We ran MACE-MPA-0 (machine-learned potential) on Fe1 Ni1 Pd1 Pt1 [Pmmm, #47] (-1.2% (001) biaxial strain) and found that its energy relative to the unstrained cell is 3.214 meV/atom and its mean in-plane stress, positive in tension is -3.280 GPa.
When Al1 Ga2 Sb3 [P3m1, #156] is calculated with r²SCAN, the elastic Debye temperature is 276.0 K.
We ran PBE on N4 Ta1 V3 [R$\bar{3}$m, #166] and found that its volume is 9.3 Å³/atom.
We ran PBEsol on a freestanding sheet of Br1 In2 Sb1 (using the In$_2$SbCl cell parameters) (remark: doubtful) and found that its ionization potential is 4.55 eV.
When Ge2 O6 Ta1 Y1 [Fm$\bar{3}$m, #225] is calculated with MACE-MPA-0 (machine-learned potential), the formation energy is -2.01 eV/atom.
When Pb2SnSe3 [P-3m1] is calculated with RPBE, the bulk modulus is 44 GPa.
When Cr1 Lu1 O3 [R$\bar{3}$c, #167] is calculated with HSE06, the theoretical smallest direct gap is 4.624 eV and the largest spin moment on one atom is 2.827 μB. In the lab, Cr1 Lu1 O3 (orthorhombic perovskite (GdFeO3 type), Pnma) shows an ordered moment of 2.76 μB (for Cr, 1.5 K, neutron powder diffraction).
When zinc-blende AlP [F-43m] is calculated with r²SCAN, the mean electronic relative permittivity is 7.325, the long-wavelength refractive index (mean over directions) is 2.707 and the birefringence (extraordinary less ordinary index) is 0.000. Experiment gives it an electronic permittivity of 7.5 (sphalerite, derived from refractive index measurements) and a refractive index of 3 (zincblende, 298 K).